Simulation summary

rhombohedral AgAsS₂ (space group #148)
functional: evGW0
computed band gap: 2.34 eV
experiment: AgAsS2 (phase not stated): band gap = 2.08 eV (295 K, indirect, polarization perpendicular to crystal axis, indirect absorption edge)

zircon-type lutetium phosphate (space group #141)
functional: HSE06
computed band gap: 7.99 eV
experiment: optical gap = 8.6 eV (host exciton creation energy)

tetragonal Hg₂CuBSe₄ (space group #82)
functional: HSEsol
computed band gap: 0.79 eV

orthorhombic C₃O₆N₈ (space group #18)
functional: evGW0
computed band gap: 6.25 eV

monoclinic Nb₂₄TmLa₇O₇₂ (space group #8)
functional: HSE06
remark: 4f levels left out
computed band gap: 3.30 eV

rhombohedral MoTiC₂ (space group #166)
functional: r2SCAN+rVV10
computed band gap: 0.00 eV

triclinic Al₂CaSrSi₂N₆ (space group #1)
functional: HSE06
computed band gap: 4.64 eV

Y8Si7CO28 (space group Cm)
functional: r2SCAN0
computed band gap: 7.34 eV